SrZnIn [P63/mmc] by r2SCAN -> Sr 4d PDOS at EF (states/eV/Sr atom) 0.54, Zn 3d PDOS at EF (states/eV/Zn atom) 0.011, In 5s PDOS at EF (states/eV/In atom) 0.013, In 5p PDOS at EF (states/eV/In atom) 0.82
Cu2Ba2P2Te2O13 [C2/c] by r²SCAN+U -> average volume of barium atoms by Bader partitioning 23.6 Å^3, average volume of copper atoms by Bader partitioning 10.7 Å^3, average volume of phosphorus atoms by Bader partitioning 2.8 Å^3, average volume of tellurium atoms by Bader partitioning 16.4 Å^3, average volume of oxygen atoms by Bader partitioning 14.4 Å^3
lanthanum manganese iron phosphide (LaMnFeP2) [I-4m2] by r2SCAN (remark: metallic, and in good metals electrons carry most of the heat) -> Pugh ratio (K/G) 1.70, longitudinal acoustic velocity 4.94 km s⁻¹, vt 2.83 km s⁻¹, mean acoustic wave velocity 3.15 km s⁻¹, ΘD 361 K, amorphous limit of the lattice thermal conductivity 0.88 W/mK
sodium strontium zinc arsenide (Na2SrZnAs2) [Pmc2_1] by r2SCAN -> electron density-of-states effective mass 0.090 m_0, 300 K effective density of conduction-band states NC 6.8e+17 cm⁻³, energy distance from the lowest conduction band to the next 0.90 eV, hole effective mass mp* 0.50 m_0, density-of-states mass md* for holes 1.2 m_0, valence band effective density of states Nv at 300 K 3.2e+19 cm⁻³
Ce4PaS10 [I4/m] by r2SCAN -> electron occupation of the 5d subshell per cerium atom 2.0, electron occupation of the 4f subshell per cerium atom 1.1, cerium 4f band centre (filled states only, Fermi level at zero) -1.32 eV, electron occupation of the 6d subshell per protactinium atom 2.6, electron occupation of the 5f subshell per protactinium atom 1.7, protactinium 5f band centre (filled states only, Fermi level at zero) -2.10 eV
BaLaCuS3 [Pnma] by r2SCAN -> elastic constant C44 42.5 GPa, elastic constant C55 39.4 GPa, elastic constant C66 34.9 GPa
YRhIn5 intermetallic [P4/mmm] by r2SCAN -> minimum Rh–In interatomic distance 2.75 Å, distance between nearest indium atoms 2.95 Å, minimum Y–In interatomic distance 3.23 Å
Mg3Pd3In2 intermetallic [Immm] by r2SCAN (remark: elastically unstable) -> elastic constant C44 35.8 GPa, elastic constant C55 -1.7 GPa, elastic constant C66 35.0 GPa
ThRuSi3 [I4mm] by r2SCAN -> electron occupation of the 3p subshell per silicon atom 2.6, silicon 3p band centre (filled states only, Fermi level at zero) -3.88 eV
calcium palladium silicide (CaPd3Si2) [Imma] by r2SCAN -> density of states at the Fermi level 0.35 per eV per atom
YRhSn3 intermetallic [I4mm] by r2SCAN -> electron occupation of the 4d subshell per yttrium atom 2.0, yttrium 4d band centre (filled states only, Fermi level at zero) -2.47 eV, electron occupation of the 4d subshell per rhodium atom 8.5, rhodium 4d band centre (filled states only, Fermi level at zero) -3.04 eV, electron occupation of the 5s subshell per tin atom 1.4, tin 5s band centre (filled states only, Fermi level at zero) -7.72 eV
TiCoIrIn intermetallic [F-43m] by r2SCAN -> Co-projected spin moment magnitude from a calculation with spin-orbit coupling 1.59 Bohr magnetons
AgAu4Sn intermetallic [C2/m] by r2SCAN -> atomic volume 18 Å³/atom
lanthanum rhodium hydride (LaRhH2) [P4/mmm] by r2SCAN -> 400–700 nm absorption cross section per volume of a sphere in water in the small-particle limit 22 μm²/μm³, 700–1350 nm absorption cross section per volume of a sphere in water in the small-particle limit 9.8 μm²/μm³
Co3SiH [Pm-3m] by r2SCAN -> total magnetic moment per atom 0.0 μB per atom
HgCdTe2 [P-4m2] by r²SCAN+rVV10 -> ⟨q_Bader⟩(Hg) 0.18 e, ⟨q_Bader⟩(Cd) 0.59 e, ⟨q_Bader⟩(Te) -0.39 e
Y4GeBiTe2 [P2/m] by r²SCAN+rVV10 -> N(EF) including spin-orbit coupling 0.27 per eV per atom
YSn intermetallic [Cmcm] by r2SCAN -> Y 4d PDOS at EF (states/eV/Y atom) 0.70, Sn 5s PDOS at EF (states/eV/Sn atom) 0.011, Sn 5p PDOS at EF (states/eV/Sn atom) 0.19
strontium cobalt platinum oxide (Sr3CoPtO6) [C2/c] by r²SCAN+U shifted to the HSE06 gap -> absorption threshold for vertical transitions at α = 1 μm⁻¹ 4.34 eV, calculated absorption threshold measured from the band-gap energy 0.28 eV, absorption threshold for vertical transitions at α = 10 μm⁻¹ 4.82 eV, direct absorption coefficient at 589 nm 0.00 per μm, ideal solar cell efficiency for a 0.5 μm thick absorber with direct absorption only 0.0 %
Ag4Zn3Al intermetallic [I4/mmm] by r2SCAN -> L* 87, redness (a*) 1, b* coordinate in CIELAB colour space 2, CIELAB chroma C* 3
orthorhombic zinc monoantimonide [Pbca] by r2SCAN -> atomic volume 24 Å³/atom; vs experiment: volume = 24.41 Å³/atom (diffraction)
sodium americium bromide (Na3AmBr6) [R3] by r²SCAN+rVV10 -> volume magnetization μ0M 0.23 T
yttrium chromium tungsten oxide (YCrW2O8) [P2/c] by HSE06 -> largest sphere-integrated Cr moment magnitude 2.59 Bohr magnetons, largest sphere-integrated W moment magnitude 0.39 Bohr magnetons
ZrTi12Sn3 intermetallic [Pmmm] by r2SCAN -> ⟨q_Bader⟩(Zr) -0.29 e, ⟨q_Bader⟩(Ti) 0.48 e, ⟨q_Bader⟩(Sn) -1.81 e
Cs2Pd2Au intermetallic [R-3m] by r²SCAN+rVV10 -> unscreened Drude plasma frequency ħω_p 3.75 eV, unscreened plasma energy (minimum over polarisation directions) 1.48 eV, lowest plasmon energy 3.90 eV, width Δ(ħω) of the transparency band above the plasmon 0.00 eV, −ε1/ε2 at 633 nm 0.33, solar absorptance at zero transmittance 55 %
RbTlSe2 [I4/mcm] by r²SCAN+rVV10 -> average volume of rubidium atoms by Bader partitioning 26.0 Å^3, average volume of thallium atoms by Bader partitioning 24.8 Å^3, average volume of selenium atoms by Bader partitioning 35.6 Å^3
strontium palladium zinc germanide (Sr2Pd4ZnGe3) [P-4m2] by r2SCAN -> minimum Pd–Ge interatomic distance 2.52 Å, minimum Pd–Zn interatomic distance 2.55 Å, minimum Sr–Zn interatomic distance 3.35 Å
cesium antimonide (CsSb2) [C2/m] by r²SCAN+rVV10 -> electron occupation of the 5p subshell per cesium atom 6.0, Cs 5p-band center vs. VBM (occupied states) -9.61 eV, electron occupation of the 5s subshell per antimony atom 1.7, Sb 5s-band center vs. VBM (occupied states) -9.07 eV, electron occupation of the 5p subshell per antimony atom 3.5, Sb 5p-band center vs. VBM (occupied states) -2.44 eV
sodium neodymium bismuth telluride (Na2NdBiTe4) [P2/m] by r²SCAN+rVV10 -> ΔE(VB1–VB2) 0.00 eV
LaAsP4 [P21/m] by r2SCAN -> ∂Eg/∂p -7.4 meV/GPa, calculated dE_g/d ln V 0.39 eV, incompressibility K 53.2 GPa
potassium scandium neptunium oxide (K4ScNp3O12) [Im-3m] by r2SCAN -> electron effective mass 3.20 m_0
Mg3PtAl3Sn2 [P-62m] by r2SCAN (remark: metallic, and in good metals electrons carry most of the heat) -> Pugh ratio (K/G) 1.98, longitudinal acoustic velocity 4.71 km s⁻¹, vt 2.59 km s⁻¹, mean acoustic wave velocity 2.88 km s⁻¹, ΘD 317 K, amorphous limit of the lattice thermal conductivity 0.75 W/mK